{"formula": "K₄Lu₆CdO₁₂", "sg": "P2/m", "xc": "HSE06", "cell volume per atom [Å³/atom]": 15.2}
{"formula": "CuSe₂O₅", "sg": "C2/c", "xc": "r2SCAN+rVV10", "ρ [g cm⁻³]": 4.18, "formation energy with respect to competing phases [meV atom⁻¹]": 35, "E_coh [eV atom⁻¹]": 3.75}
{"formula": "Y2Co3In", "sg": "P63/mmc", "xc": "r2SCAN", "cell volume per atom [Å³/atom]": 18.0}
{"formula": "Al₂V₄O₁₃", "sg": "C2/m", "xc": "PBE", "cell volume per atom [Å³/atom]": 22.2}
{"formula": "Cs₄P₂O₇", "sg": "Cm", "xc": "r2SCAN", "ρ [g cm⁻³]": 4.41, "formation energy with respect to competing phases [meV atom⁻¹]": 41, "E_coh [eV atom⁻¹]": 4.62}
{"formula": "K₂GeI₆", "sg": "P4/mnc", "xc": "r2SCAN+rVV10", "cell volume per atom [Å³/atom]": 37.9}
{"formula": "SrVMnB6", "sg": "Imm2", "xc": "r2SCAN", "modulus of rigidity (G) [GPa]": 166, "E-modulus [GPa]": 381}
{"formula": "K₃Au₂O₄", "sg": "Cmcm", "xc": "r2SCAN", "magnetic moment [μ_B/atom]": 0.00}
{"formula": "Rb₂AuBr", "sg": "Fm3̄m", "xc": "r2SCAN+rVV10", "modulus of rigidity (G) [GPa]": 12, "E-modulus [GPa]": 29}
{"formula": "V₃MnN", "sg": "Pm3̄m", "xc": "r2SCAN", "heat of formation [eV atom⁻¹]": -0.58}
{"formula": "NiTiO₃", "sg": "R3c", "experiment": "NiTiO3 (R-3): density = 5.097 g/cm³", "xc": "r2SCAN+U", "ρ [g cm⁻³]": 5.08, "formation energy with respect to competing phases [meV atom⁻¹]": 10}
{"formula": "Y2MnO4", "sg": "I4/mmm", "xc": "r2SCAN+U", "ρ [g cm⁻³]": 5.44, "formation energy with respect to competing phases [meV atom⁻¹]": 181}
{"formula": "ThTiO₄", "sg": "I4₁/amd", "xc": "G₀W₀@r2SCAN, before the exciton", "calculated G0W0 band gap without excitonic effects [eV]": 6.13}
{"formula": "Ba₃In₂Pb₂", "sg": "Immm", "xc": "r2SCAN", "ρ [g cm⁻³]": 6.34, "E_coh [eV atom⁻¹]": 3.07, "electronic density of states at the Fermi level N(EF) [per eV per atom]": 0.355}
{"formula": "Li2SrCa2O4", "sg": "R-3m", "xc": "r2SCAN", "calculated direct band gap [eV]": 4.54}
{"formula": "LiTiCu₄", "sg": "F4̄3m", "xc": "r2SCAN", "ρ [g cm⁻³]": 6.56, "formation energy with respect to competing phases [meV atom⁻¹]": 82, "E_coh [eV atom⁻¹]": 3.63, "electronic density of states at the Fermi level N(EF) [per eV per atom]": 0.80}
{"formula": "cubic Cs₂AgBiI₆", "xc": "r2SCAN", "heat of formation [eV atom⁻¹]": -1.01}
{"formula": "Rb₂Zr(BO₃)₂", "sg": "R3̄m", "xc": "r2SCAN", "magnetic moment [μ_B/atom]": 0.00}
{"formula": "SmBi₂O₄Br", "sg": "P4/mmm", "xc": "HSE06", "remark": "4f levels left out", "calculated VBM–CBM gap [eV]": 2.11}
{"formula": "CoWF6", "sg": "R-3", "case": "element: W", "xc": "r2SCAN+U+V (U and V by linear response)", "largest magnetic moment on any atom calculated with r2SCAN+U+V [μB]": 2.67}
{"formula": "Li₃FeNbO₅", "sg": "Cm", "case": "gap: HSE06, wavelength: 589, thickness: 500", "xc": "r2SCAN+U with independent particles and HSE06's gap, at 589 nm", "sub-direct-gap refractive index n(589 nm)": 2.20, "double refraction at 589 nm (if that is longer than the direct-gap wavelength)": 0.144}
{"formula": "LiFe₂O₃", "sg": "P1̄", "xc": "HSE06", "magnetic moment [μ_B/atom]": 0.00}
{"formula": "GeAs", "sg": "C2/m", "xc": "r2SCAN", "bulk modulus K [GPa]": 25}
{"formula": "Mg2CdF6", "sg": "R-3", "xc": "r2SCAN+rVV10", "modulus of rigidity (G) [GPa]": 21.4, "E-modulus [GPa]": 53}
{"formula": "AgSiBS₄", "sg": "I4̄", "xc": "HSE06", "calculated direct band gap [eV]": 3.56}
{"formula": "Co₂Mn₃O₈", "sg": "R3m", "xc": "r2SCAN", "calculated VBM–CBM gap [eV]": 0.00}
{"formula": "CrV₂O₄", "sg": "I4₁md", "xc": "r2SCAN", "ρ [g cm⁻³]": 5.36, "formation energy with respect to competing phases [meV atom⁻¹]": 56, "E_coh [eV atom⁻¹]": 5.87}
{"formula": "Th7Co3", "sg": "P63mc", "experiment": "volume = 25.82 Å³/atom (diffraction)", "xc": "LDA", "cell volume per atom [Å³/atom]": 23.6}
{"formula": "La₂Au₇Sb₃", "sg": "C2/m", "case": "non-spin-polarized", "xc": "r2SCAN", "bulk modulus K [GPa]": 84}
{"formula": "TiVN2", "sg": "R-3m", "xc": "PBE", "modulus of rigidity (G) [GPa]": 182, "E-modulus [GPa]": 447}
{"formula": "SbBrO2F6", "sg": "P2/c", "xc": "r2SCAN+D4", "heat of formation [eV atom⁻¹]": -1.56}
{"formula": "BaSiB₂O₆", "sg": "P2₁/c", "xc": "r2SCAN", "heat of formation [eV atom⁻¹]": -2.91}